Formula; Space group; System; measured; Functional; Remark; Result
NbMo3S6Se2; Pm; As substituting for Se (next to 1 Mo and 2 Nb), 1 in 4; -; r2SCAN+D3(BJ); -; N(E) within ~0.4 eV of EF 0.289 states/eV per atom
KSb₄F₁₃; I4̄; neutral missing F atom (v_F) (site 3 of 4), 36-atom host supercell; -; HSE06 hybrid DFT; -; "theoretical widest band gap in the vicinity of the Fermi level 2.507 eV; theoretical energy gap between occupied and unoccupied states 2.261 eV; cell spin magnetic moment 1 Bohr magnetons; largest local spin magnetic moment μ_spin 0.143 Bohr magnetons"
PtPd; P-6m2; (11-20) surface, 9.5 Å film; -; DFT (PBEsol); -; surface energy σ 2.08 J/m²
HfSi; -; film with its surfaces parallel to the (001) planes, with a thickness of about 8 Å; -; r2SCAN meta-GGA; -; N(E) within ~0.2 eV of EF 0.713 states/eV per atom
CaInAs; P4/nmm; (100) surface, 12.5 Å film; -; HSE06 hybrid DFT; -; theoretical energy band gap 0.00 eV
MgZn₂N₂(112̄0) slab; P3̄m1; film thickness 8.3 Å; -; DFT (PBEsol); doubtful: the gap is so narrow that the bands may be crossed or inverted; theoretical smallest valence-to-conduction band gap at the same k-point 0.082 eV
MgHf₄Zn(101) slab; P4/mmm; film thickness 12.2 Å; -; HSEsol; -; N(E) within ~0.2 eV of EF 0.560 states/eV per atom
Al₈PAs₆Sb; Pmm2; Si substitutional on P (Si_P), on 1 of 4 sublattice sites; -; MACE-MPA-0 (machine-learned potential); -; substitution energy E_sub 1.83 eV
CsCl-type RuSi; Pm3̄m; Cu substitutional on Ru (Cu_Ru), on 1 of 16 sublattice sites; -; HSE06 hybrid DFT; -; substitution energy E_sub 3.34 eV
β-BeO; -; Pt substitutional on Be (Pt_Be), x_Pt = 3.12%; -; r2SCAN meta-GGA; -; "cell spin magnetic moment 2 Bohr magnetons; largest local spin magnetic moment μ_spin 1.075 Bohr magnetons"
TiFe₂Al₅; I4/mmm; Cd substitutional on Al (Cd_Al) (13-fold site), on 1 of 20 sublattice sites; -; r2SCAN meta-GGA; -; "N(E) within ~0.4 eV of EF 0.464 states/eV per atom; spin polarisation in the vicinity of the Fermi level -42.45 %; cell spin magnetic moment 17.94 Bohr magnetons; largest local spin magnetic moment μ_spin 2.562 Bohr magnetons"
LiMg₂Ni₃H₉; P3̄m1; -; -; SevenNet-0 (machine-learned potential); -; "highest Γ-point phonon frequency of the simulation cell 1474 cm^-1; enthalpy of mixing ΔH_mix from the Pm3̄m end members LiNiH₃ and MgNiH₃ -23.47 meV/atom"
Y₂Pt₉Sb; P4/mmm; Ti substitutional on Y (Ti_Y), on 1 of 4 sublattice sites; -; SevenNet-l3i5 (machine-learned potential); -; substitution energy E_sub 0.41 eV
PdAg₅Sn₂; P3m1; -; -; DFT-LDA; doubtful: it includes the strain energy of another functional's geometry; ΔHf 0.05 eV atom⁻¹
Co₄AgAl₅; P4/mmm; -; -; PET-OMat-S (machine-learned potential); without LO-TO splitting; top zone-centre optical mode 388 cm^-1
Na₂HgF₄(010) slab; C2/m; film thickness 5.1 Å; -; DFT (PBEsol); -; valence band maximum below the vacuum level 5.56 eV
Ir₂PdGa₃(101) slab; P4/mmm; film thickness 5.6 Å; -; HSE06 hybrid DFT; -; workfunction 4.15 eV
Zn₄SSe₃(112̄0) slab; P3m1; film thickness 9.8 Å; -; HSE06 hybrid DFT; -; surface energy σ 0.32 J/m²
PtSiS; Pca2₁; -; -; EV93; -; "average high-frequency dielectric constant 14.25; n_avg (long-wavelength limit, mean over directions) 3.774"
Ir4CuAuZn6; C2/m; -; -; PET-OMAD-S (machine-learned potential); -; "arithmetic mean of the Voigt and Reuss shear moduli 68.44 GPa; isotropic Young's modulus in the Voigt–Reuss–Hill (VRH) scheme 183.4 GPa; highest Γ-point phonon frequency of the simulation cell 252.5 cm^-1; enthalpy of mixing ΔH_mix from the Cmmm end members Ir₂AuZn₃ and Ir₂CuZn₃ 4.535 meV/atom; Poisson's ratio νH in the Hill approximation 0.340; longitudinal sound velocity vl (polycrystalline) 4.400 km/s"
Cs₄Ag₂PBi; Amm2; neutral Bi antisite on the Ag site (Bi_Ag), 32-atom supercell, elemental reference states; -; HSE06 hybrid DFT; doubtful: it includes the strain energy of another functional's geometry; formation enthalpy 0.56 eV
V₂W₅; -; film with its surfaces parallel to the (001) planes, ~14 Å thick ({310} of the parent cubic lattice); -; SCAN+rVV10; -; workfunction 4.02 eV
B3 ZnO; -; Ru substitutional on Zn (Ru_Zn), on 1 of 16 sublattice sites; undoped ZnO (zinc blende, F-43m): band gap 3.27 eV; WC; doubtful: the moment doesn't fit the electron count, so bands are partly filled on this k-mesh; "theoretical widest band gap in the vicinity of the Fermi level 0.497 eV; theoretical energy gap between occupied and unoccupied states 0.000 eV"
RbAg₃Te₂; C2/m; -; volume 28.47 Å³/atom (diffraction); PET-OMat-S (machine-learned potential); -; volume 29.7 Å³ per atom
Cs₃IrF₆; C2/m; -; -; r2SCAN meta-GGA; -; theoretical energy band gap 3.08 eV
VRh6Ga; P4/mmm; -; -; optB88-vdW; -; N(E) within ~0.4 eV of EF 0.888 states/eV per atom
Hf5ZnSb3; P63/mcm; neutral Hf vacancy (7-fold site), 36-atom cell; -; r2SCAN meta-GGA; -; N(E) within ~0.4 eV of EF 0.464 states/eV per atom
Sn₂Ge₂SeTe₃; R3m; Li substitutional on Ge (Li_Ge) (next to 3 Se and 3 Te), on 1 of 8 sublattice sites; -; r2SCAN meta-GGA; -; substitution energy E_sub -1.86 eV
Ca₂CoSi₂O₇; P4̄2₁m; In substitutional on Co (In_Co), on 1 of 4 sublattice sites; -; r2SCAN meta-GGA; -; "cell spin magnetic moment 10 Bohr magnetons; largest local spin magnetic moment μ_spin 2.542 Bohr magnetons"
CsMg4As3; P4/mmm; S substituting for As (8-fold site), 1 in 12; -; r2SCAN meta-GGA; -; "cell parameter a 4.466 Å; c-axis length 10.80 Å; mean dopant-site bond length (CN = 8) 2.834 Å; change in cell volume per atom -0.355 %"
Ni₂AgIn(101̄0) slab; P3̄m1; film thickness 14.6 Å; -; r2SCAN+rVV10; -; workfunction 4.25 eV
AlB₃P₄; R3m; neutral B antisite on the P site (B_P) (site 3 of 4), 32-atom host supercell; -; TASK; -; theoretical energy gap between occupied and unoccupied states 0.000 eV